Y2Rh2In (space group Immm); r2SCAN; V/N 21.3 A^3/atom
Pd4Cu (space group Fmmm); EAM (force field); V/N 14.2 A^3/atom
TiS (space group I41md); r²SCAN+D3(BJ)-ATM; V/N 14.6 A^3/atom [experiment: TiS (R-3m): volume 14.86 Å³/atom (diffraction)]
Cu3Ru3Nb2 (space group P-3m1); PBEsol; V/N 13.8 A^3/atom
ZnCdSiF8 (space group Cm); r2SCAN; V/N 11.2 A^3/atom
Nb2V2C3 (space group C2/m); PET-OMat-S (machine-learned potential); V/N 11.6 A^3/atom
Mg2IrZn2 (space group C2/c); r²SCAN+D3(BJ); V/N 15.2 A^3/atom
Ca4Zn2N2BiSb (space group Pm); r2SCAN; V/N 22.2 A^3/atom